First-principles data

In the lab, InTe (Fm-3m) shows a bulk modulus of 69.7 GPa (6-coordinate). With PBE, we obtain for indium monotelluride (InTe) in Fm-3m a bulk modulus K of 39 GPa. Experimentally, MgZnO2 (alloy, P63mc) has a band gap of 4.5 eV (film). With PBE, we obtain for F substituting for O (next to 1 Mg and 3 Zn) in MgZnO2 in P3m1 (8.33% F) a calculated largest E_g near the Fermi energy of 1.288 eV and a calculated energy gap between occupied and unoccupied states of 0.000 eV.